DFT results

Be5Zr (P6/mmm, hexagonal) / r²SCAN / volume 10.4 Å³ per atom
Sn5OS4 (I4/mmm, tetragonal) / DFT-LDA / volume 21.6 Å³ per atom
WMoSi4 (P2), +3% uniaxial strain along [100] / GGA-PBEsol / volume 13.5 Å³ per atom
Tl2HgBiF6 (Fm-3m, cubic) / GGA-PBEsol / volume 20.5 Å³ per atom
SnWSe4 (P2/m, monoclinic), at 3 GPa / optB88-vdW / volume 23.6 Å³ per atom
KMgNiO6I (P312) / r²SCAN / volume 15.0 Å³ per atom
TaVSe5 (I4mm), at 4 GPa / CHGNet 0.3.0 (machine-learned potential) (remark: doubtful: it relaxed to a cell whose proportions differ from the given one's by over 8%) / volume 32.2 Å³ per atom
Ge2HfTiO6 (P4/mmm) / CHGNet 0.3.0 (machine-learned potential) / volume 12.7 Å³ per atom
δ-titanium hydride (Fm-3m, cubic), -2.4% uniaxial strain along [111] / GGA-PBEsol / volume 7.0 Å³ per atom [experiment: unstrained TiH2 (Fm-3m): volume 7.42 Å³/atom (diffraction)]
ordered AlP0.5As0.5 (R3m, rhombohedral) / GFN1-xTB (tight binding) / volume 21.4 Å³ per atom
TiSi3O8 (Cmmm, orthorhombic) / MACE-MPA-0 (machine-learned potential) / volume 8.6 Å³ per atom
AgB4Ge (Pmmm) / MACE-MPA-0 (machine-learned potential) / volume 10.7 Å³ per atom
In2AlAs3 (I-4m2, tetragonal) / rev-vdW-DF2 / volume 27.4 Å³ per atom
zinc telluride (ZnTe) (P6_222, hexagonal) / PET-OMAD-S (machine-learned potential) / volume 25.2 Å³ per atom [experiment: ZnTe (F-43m): volume 28.22 Å³/atom (diffraction)]
rock-salt ZnO (Fm-3m) / PET-OMAD-S (machine-learned potential) / volume 9.7 Å³ per atom [experiment: ZnO (P63mc): volume 11.90 Å³/atom (293 K, diffraction)]
ordered In0.5Al0.5P (R3m, rhombohedral), +1.2% uniaxial strain along [11-20] / GFN1-xTB (tight binding) / volume 24.0 Å³ per atom